Simulation summary

At the SCAN level, Br<sub>6</sub>Ni<sub>2</sub>Pb (P-31m) shows a magnetic moment of 0.4 μB/atom.
According to vdW-DF3-opt2, RhSn<sub>2</sub> (Fm-3m) has a bulk modulus of 106 GPa.
According to SevenNet-l3i5 (machine-learned potential), Cs2CaZn2S4 (C2/m) (+1% uniaxial strain along [010]) has an energy relative to the unstrained cell of 0.391 meV/atom and a uniaxial stress, positive in tension of 0.448 GPa.
At the SevenNet-0 (machine-learned potential) level, ordered Si<sub>0.5</sub>Ge<sub>1.5</sub>N<sub>2</sub>O (P1) (+4.5% (001) biaxial strain, out-of-plane dimension fixed) shows an energy relative to the unstrained cell of 39.98 meV/atom and a mean in-plane stress, positive in tension of 10.11 GPa.
According to HSE06, CuNb<sub>13</sub>O<sub>33</sub> (C2/m) has a calculated smallest direct gap of 2.449 eV.
At the WC level, orthorhombic Sr2Si (Pnma) shows a hole mass (harmonic mean over directions) of 0.186 m_e.
According to HSE06, yavapaiite-type BaO<sub>8</sub>P<sub>2</sub>Zr has a lattice constant a of 8.662 Å, a lattice constant b of 5.314 Å, a lattice constant c of 7.905 Å, a density of 3.824 g/cm³, a mean distance to the nearest neighbour of 1.676 Å and a β of the conventional cell of 92.70 °. In experiments on BaO8P2Zr (C2/m), a = 8.563, b = 5.308, c = 7.896 Å (298 K, powder X-ray diffraction, on the paper's own axes).
At the HSE06 level, Ca<sub>4</sub>N<sub>2</sub>Se (Cmcm) (pressurized to 15 GPa) shows a calculated smallest direct gap of 2.160 eV.
At the PET-MAD-S 1.6 (machine-learned potential) level, AuF<sub>6</sub>GaNa<sub>2</sub> (C2/m) (with the lattice vectors of Ag<sub>2</sub>AuGaF<sub>6</sub>) shows a shear modulus (Hill average) of 17.97 GPa, a Young's modulus (Hill average) of 44.58 GPa, a Poisson's ratio (Hill average) of 0.240, a longitudinal speed of sound in a polycrystal of 3.220 km/s, a transverse speed of sound in a polycrystal of 1.882 km/s and an elastic Debye temperature of 258.0 K.
According to OFR2, Mg<sub>2</sub>O<sub>8</sub>Ru<sub>3</sub> (C2/m) has a density of states within about 0.4 eV of the Fermi level of 0.572 states/eV per atom, a spin polarisation near the Fermi level of -27.11 % and a largest spin moment on one atom of 1.289 μB.
According to PBEsol, BaGe<sub>2</sub>Te<sub>3</sub> (P-3m1) has an electron effective mass of 0.21 m_e.
According to HSE06, InPbSb (Cm) has a density of states within about 0.4 eV of the Fermi level of 0.408 states/eV per atom.
At the r²SCAN+SOC level, Ca<sub>6</sub>Cd<sub>2</sub>N (Fm-3m) (+1% (111) biaxial strain, out-of-plane dimension fixed) shows a density of states within about 0.2 eV of the Fermi level of 0.711 states/eV per atom.
According to HSE06, MnPd<sub>8</sub> (I4/mmm) ((110) in-plane biaxial strain of -1.5%) has a density of states within about 0.2 eV of the Fermi level of 0.432 states/eV per atom, a spin polarisation near the Fermi level of -59.32 %, a largest spin moment on one atom of 4.417 μB, an energy relative to the unstrained cell of 4.405 meV/atom and a mean in-plane stress, positive in tension of -3.244 GPa.
According to PBEsol, Co<sub>2</sub>Fe<sub>9</sub>Ni (P4/mmm) has a shear modulus (Hill average) of 99.76 GPa, a Young's modulus (Hill average) of 258.4 GPa, an elastic constant C11 of 356.9 GPa, an elastic constant C12 of 92.26 GPa, an elastic constant C13 of 173.5 GPa and an elastic constant C33 of 302.9 GPa.
At the PBEsol level, ZnInSnN3 (Cc) shows a volume of 14 Å³/atom.